Computed values

Al2O3 (Pnnm), at 4 GPa by HSE06@PBE => calculated direct gap Eg,dir 5.305 eV; vs expt.: Al2O3 (α, R-3c) at ambient pressure: band gap = 8.8 eV (direct)
CO2 (P6222), at 6 GPa by HSEsol => calculated direct gap Eg,dir 8.603 eV
Ba1 O6 Sr1 Ti2 (No. 44) by GW (G₀W₀@PBE) => calculated direct gap Eg,dir 3.553 eV; vs expt.: Ba1 O6 Sr1 Ti2 (alloy, Pm-3m): smallest direct gap = 3.96 eV (film, optical transmittance)
cubic CdSe (No. 216) by PBEsol => calculated direct gap Eg,dir 0.470 eV; vs expt.: band gap = 1.7 eV (zincblende, 300 K)
S1 Te1 W1, two-dimensional (2D) nanosheet by PBEsol => calculated direct gap Eg,dir 0.481 eV
SnSi3O8 (R3m) by LDA => calculated direct gap Eg,dir 3.016 eV
cassiterite (SnO2) by PW91 => calculated direct gap Eg,dir 0.983 eV; vs expt.: band gap = 3.6 eV (n-type)
6H-ZnS, (0001) biaxial strain, ε = -1.5% by PBEsol => calculated direct gap Eg,dir 1.936 eV; vs expt.: unstrained ZnS (6H, P63mc): band gap = 3.84 eV
In1 O4 P1 (No. 65) by r2SCAN => calculated direct gap Eg,dir 1.817 eV
F4 Ga1 K1 (No. 119) by HSE06@PBE => calculated direct gap Eg,dir 7.860 eV
C2 Si1 Ti1 (No. 115) by GW (G₀W₀@PBE) => calculated direct gap Eg,dir 1.186 eV
O4 Sn1 Zr1 (No. 164) by PBE+D3(BJ) (remark: doubtful) => calculated direct gap Eg,dir 2.437 eV
Hf3 N8 Si3 (No. 6) by HSEsol => calculated direct gap Eg,dir 3.338 eV
GeSi4C5 (R3m) by HSE06 => calculated direct gap Eg,dir 4.265 eV
defect chalcopyrite CdIn2Te4 by HSE06 => calculated direct gap Eg,dir 1.555 eV; vs expt.: smallest direct gap = 1.25 eV
In1 K1 Te2 (No. 140), (110) biaxial strain, ε = +3% by HSE06@PBE => calculated direct gap Eg,dir 1.931 eV
InGa3B4O12 (R32), -2.4% biaxial strain in the (0001) plane, other dimensions held by LDA => calculated direct gap Eg,dir 2.792 eV
ZrHfO4 (P21/c), -2.25% uniaxial strain along [001], other dimensions held by optB88-vdW => calculated direct gap Eg,dir 3.700 eV
ordered Ge0.5Sn0.5O (No. 99) by LDA => calculated direct gap Eg,dir 1.946 eV
O2-LiCoO2, -2.25% biaxial strain in (0001), no Poisson relaxation by HSE06 => calculated direct gap Eg,dir 4.258 eV
ordered In0.75Ga0.25P (No. 8), (001) biaxial strain, ε = -0.75% by LDA => calculated direct gap Eg,dir 0.266 eV; vs expt.: In0.75Ga0.25P (P63mc): band gap = 1.6 eV (nanostructure, 10 K, photoluminescence assigned to band-to-band emission)
Br1 Cl2 K3 (No. 164), (0001) biaxial strain, ε = +2% by PBE+D3(BJ) => calculated direct gap Eg,dir 4.850 eV
CdZn2Te3 (Cm), Cm order with 50% unlike pairs by HSE06@PBE => calculated direct gap Eg,dir 1.644 eV
Ga3AlN4 (Pm), +2% biaxial strain in the (001) plane, other dimensions held by HSE06@PBE => calculated direct gap Eg,dir 3.328 eV; vs expt.: Ga3AlN4 (alloy, P63mc): band gap = 3.95 eV (film, 106 nm, 300 K, spectroscopic ellipsometry)
MgZn2S3 (Cc) by HSE06@PBE => calculated direct gap Eg,dir 3.875 eV
Ba1 K1 Nb1 O6 Ti1 (No. 216) by HSE06 => calculated direct gap Eg,dir 2.986 eV
Hf1 N8 Si5 (No. 166) by LDA => calculated direct gap Eg,dir 1.713 eV
Ga1 In1 P1 Sb1 (No. 25), +2% biaxial strain in (001), no Poisson relaxation by r2SCAN0 (remark: doubtful: the run may have ended in a false, metastable or unconverged electronic or spin state) => calculated direct gap Eg,dir 0.259 eV
W3MoSe4Te4 (Pmm2), +2% uniaxial strain along [001] by PBE0@PBE => calculated direct gap Eg,dir 1.883 eV
Al1 In1 N3 Y1 (No. 156), (0001) biaxial strain, ε = -2% by B3LYP => calculated direct gap Eg,dir 3.315 eV
Li2 Nb1 O6 Ta1 (No. 225), at a pressure of 2.5 GPa by PBEsol => calculated direct gap Eg,dir 1.969 eV
Cd2 S1 Se2 Zn1 (No. 8), (100) biaxial strain, ε = +2% by HSE06@PBE (remark: doubtful: the k-mesh, or the interpolation on it, may be too coarse) => calculated direct gap Eg,dir 1.522 eV